Calculated properties

When the (100) Ba1 Ga1 Li1 P2 surface (space group C2/m) (t_film = 10.8 Å) is calculated with HSE06 hybrid DFT, the calculated smallest direct gap is 1.221 eV.

We ran DFT (PBEsol) on neutral Cd on the Zn site (Cd_Zn) (site 3 of 5) in Cd1 Se1 Te5 Zn5 (space group Cm) (36-atom cell, chemical potentials of the pure elements) and found that its defect formation enthalpy ΔHf is 0.21 eV.

We ran r2SCAN+rVV10+SOC on the (10-10) Au1 Ba6 Pt2 surface (space group P-31m) (t_film = 20.5 Å) and found that its work function φ is 2.36 eV.

We ran HSE12s on Ga at the Mo position (Ga_Mo) in MoO3-II (1-in-8 replacement) and found that its calculated width of the largest electronic gap close to EF is 3.321 eV, its calculated E_LUMO − E_HOMO is 3.321 eV, its net spin magnetisation per cell is 1 Bohr magnetons and its largest on-site spin moment is 0.383 Bohr magnetons. In the lab, undoped MoO3 (α, orthorhombic) shows a band gap of 3.0 eV (bulk, approximate value).

When Al at the Sn position (Al_Sn) in Mg1 Sn1 Te4 Tl2 (space group I-42m) (1-in-4 replacement) is calculated with DFT (PBEsol), the energy of substitution is -0.30 eV.

When the (010) Cu1 V3 surface (space group Cmmm) (t_film = 3.9 Å) is calculated with HISS, the work function φ is 4.17 eV.

When Ag4 Cu3 (space group R-3m) is calculated with r2SCAN meta-GGA, the unit cell dimension a is 2.794 Å and the c-axis lattice parameter is 46.43 Å.

When the (10-11) Al3 Co2 surface (space group R-3m) (t_film = 4.7 Å) is calculated with HSE12, the magnetic moment per atom is 0.60 μ_B/atom.

We ran r2SCAN+D4 on a neutral Cd interstitial in Cd5HgSSe5 (space group R3) (24-atom cell, from the pure elements) (remark: doubtful: it includes the strain energy of another functional's geometry) and found that its defect formation enthalpy ΔHf is 0.49 eV.

We ran BEEF-vdW on Au8 Ir1 (space group I4/mmm) and found that its N(E) within ~0.2 eV of EF is 0.514 states/eV per atom.

When N at the O position (N_O) (site 2 of 2) in Ge2 Lu1 O8 Ta1 (space group I-4) (1-in-16 replacement) is calculated with HSE06 hybrid DFT, the unit cell dimension a is 4.858 Å, the c-axis lattice parameter is 10.64 Å, the mean shortest interatomic distance from the doping site is 1.824 Å and the relative change in volume per atom is 0.936 %.

When ordered Ta7Si0.5Ge0.5 (space group Cmmm) is calculated with AM05, the N(E) within ~0.4 eV of EF is 0.959 states/eV per atom.

When the (100) Ni2 Si1 Sr1 surface (space group Pmmn) (t_film = 6.0 Å) is calculated with r2SCAN+rVV10, the surface energy σ is 1.55 J/m2.

When BeAg2SnSe4 (space group I-42m) is calculated with DFT (PBEsol), the stiffness matrix element C33 is 87.16 GPa, the stiffness matrix element C44 is 24.00 GPa, the Poisson's ratio (Voigt–Reuss–Hill average) is 0.360, the longitudinal wave velocity of the polycrystalline aggregate is 3.815 km/s, the isotropic aggregate VS is 1.782 km/s and the θD from elastic constants is 207.6 K.

We ran optB88-vdW on the (010) Ca1 Ga2 Ge2 Sr2 surface (space group Immm) (t_film = 4.6 Å) and found that its N(E) within ~0.2 eV of EF is 0.914 states/eV per atom.

We ran HSEsol on a nanosheet of Nb1 S8 Sn3 (space group P2/m) (1-layer slab) and found that its calculated energy band gap is 0.00 eV.

When the (001) Nb1 Ni2 surface (space group I4/mmm) (t_film = 3.9 Å) is calculated with MS1, the surface energy σ is 2.63 J/m2.

We ran r2SCAN+rVV10 on In6 Mg6 Sr1 (space group C2/m) and found that its N(E) within ~0.4 eV of EF is 0.352 states/eV per atom.

We ran r2SCAN+SOC on Ir at the Pt position (Ir_Pt) in Ba1 Mg1 Pt2 Zn1 (space group I-4m2) (1-in-10 replacement) and found that its N(E) within ~0.4 eV of EF is 0.354 states/eV per atom.

When NbPt2Al5 (space group Fmmm) is calculated with r2SCAN+rVV10+SOC, the cell volume per atom is 15.2 Å³/atom.

When a neutral missing Hf atom (V_Hf) (site 1 of 3) in C2 Hf3 N2 Zr1 (space group P4mm) (supercell size: 32 atoms) is calculated with r2SCAN meta-GGA (remark: doubtful), the N(E) within ~0.4 eV of EF is 0.215 states/eV per atom.

We ran r2SCAN+D3(BJ) on Na at the Ag position (Na_Ag) in Ag1 C1 N1 O1 (space group Cmcm) (8.33% Na doping) and found that its calculated width of the largest electronic gap close to EF is 2.599 eV and its calculated E_LUMO − E_HOMO is 2.599 eV. Experimentally, undoped Ag1 C1 N1 O1 (Cmcm) has an optical gap of 4.0 eV (optical).

We ran vdW-DF on Al5 As4 Ga1 N2 (space group Cm) and found that its calculated energy band gap is 0.00 eV.

When the (010) As2 Ga3 In1 N2 surface (space group Cm) (t_film = 5.4 Å) is calculated with r2SCAN+D3(BJ), the calculated smallest direct gap is 1.000 eV.